Crystal	Symmetry	Case	experiment	Functional	Remark	Theoretical energy gap [eV]
TiSe2O6	P21/c	-	-	LDA	-	2.41
TiO2	No. 137	-	TiO2 (anatase, I41/amd): band gap 3.2 eV (bulk value)	GW (G₀W₀@PBE)	-	3.81
Al3AsSb2	No. 156	under biaxial strain of +3% in the (11-20) plane, other dimensions fixed	-	PBE0	-	1.31
dolomite CaMgC2O6	R-3	-2.4% biaxial strain in the (0001) plane	-	HSE06@PBE	-	7.21
TaRuNiAl	P4mm	-	-	r2SCAN	-	0.00
Ga4Ag3Ba	No. 123	-	-	PBE	-	0.00
wurtzite GaP	No. 186	+2.4% strain along [11-20], no Poisson relaxation	GaP (P63mc): band gap 2.19 eV (nanostructure, film, 10 K, photoluminescence excitation)	PBE0@PBE	-	2.54
ordered W0.5Mo0.5N	No. 25	under uniaxial strain of -0.75% in the [100] direction	-	vdW-DF-cx	-	0.00
GaAl3O6	R-3	+2% uniaxial strain along [11-20]	GaAl3O6 (alloy, R-3c): band gap 7.88 eV (film, XPS energy-loss onset)	PBE	-	4.39
L12-ordered PtFe3	-	-1% equibiaxial strain in (001)	-	PBE	-	0.00
Ti2CaSrO6	No. 63	-2.25% equibiaxial strain in (010)	-	HSEsol	-	3.67
ZrHf2S4Se2	-	ultrathin sheet	-	HSE06@PBE	-	1.85
NbCl5	No. 87	-	NbCl5 (C2/m): band gap 2.7 eV	PBE	-	1.63
Mg2CdCaSe4	Cm	+1% biaxial strain in the (001) plane	-	GLLB-SC	-	3.64
ZnSnPBi	I212121	-	-	r2SCAN	doubtful: so small a gap may close between the k-points	0.06
ordered Cd0.5Zn0.5S	No. 115	-	-	HSE06@PBE	-	2.52